First-principles data

| Crystal | Space group | Functional | Mean atomic volume [A^3/atom] | experimental value |
|---|---|---|---|---|
| ScGa(BO3)2 | R-3 | r2SCAN meta-GGA | 9 | - |
| MnFeSe2 | R3m | r2SCAN meta-GGA | 24 | - |
| GdAuAl3 | P4/nmm | r2SCAN meta-GGA | 20 | - |
| cobaltous iodide (CoI2) | C2 | r²SCAN+U | 68 | - |
| RbCuSb2Te4 | Cmcm | r²SCAN+rVV10 | 32 | - |
| LaOs2Ir4B2 | I4/mmm | DFT (PBE) | 15 | - |
| FeScO2(OH)2 | Cc | r²SCAN+U | 9 | - |
| SrRh2As2 | I4/mmm | DFT (PBE) | 20 | - |
| Pt2SeS | P-4m2 | r²SCAN+rVV10 | 20 | - |
| Tl4TbTe5 | R-3m | r²SCAN+rVV10 | 34 | - |
| Tl3Cu3Ta2S8 | C2 | r²SCAN+rVV10 | 24 | - |
| strontium metaplumbate (SrPbO3) | Pnma | DFT (PBE) | 15 | volume 14.54 Å³/atom (diffraction) |
| LiBiCl4 | Cmmm | r²SCAN+rVV10 | 26 | - |
| Tl4(OCN)Cl3 | Cm | r2SCAN meta-GGA | 27 | - |
| TlRaCl3 | Pnma | r2SCAN meta-GGA | 34 | - |
| Heusler ThAu2In | - | DFT (PBEsol) | 22 | volume 22.09 Å³/atom (diffraction) |
| TaCo3 | I4/mmm | r2SCAN meta-GGA | 12 | TaCo3 (Pm-3m): volume 12.36 Å³/atom (diffraction) |
| CsTlAl2O4 | F-43m | HSE06 hybrid DFT | 16 | - |
| Y2BrCl5 | Cm | r²SCAN+rVV10 | 31 | - |
| TiMn4Cu2Sn | Amm2 | r²SCAN+rVV10 | 15 | - |
| NiMn3S6 | P-31c | r2SCAN meta-GGA | 17 | - |
| hematite (diiron trioxide) | - | PBE0 | 10 | volume 10.06 Å³/atom (diffraction) |
| LiCuF4 | I41md | r2SCAN meta-GGA | 10 | - |
| CsKHfF6 | P3m1 | HSE06 hybrid DFT | 19 | - |
| NiMnTe | F-43m | r2SCAN meta-GGA | 18 | - |
| Sb2Se2S | P21/m | r²SCAN+rVV10 | 29 | - |
| U3NbSb5 | P63/mcm | r2SCAN meta-GGA | 26 | - |
| Li2BeC | P63/mmc | r2SCAN meta-GGA | 8 | - |
| CsFeTe2 | C2/m | r²SCAN+rVV10 | 36 | - |
| Ca6Rh | P-31m | r²SCAN+rVV10 | 37 | - |
| Y3Ni13B2 | P6/mmm | DFT (PBE) | 13 | - |
| CsRbSe | Pnma | DFT (PBE) | 48 | - |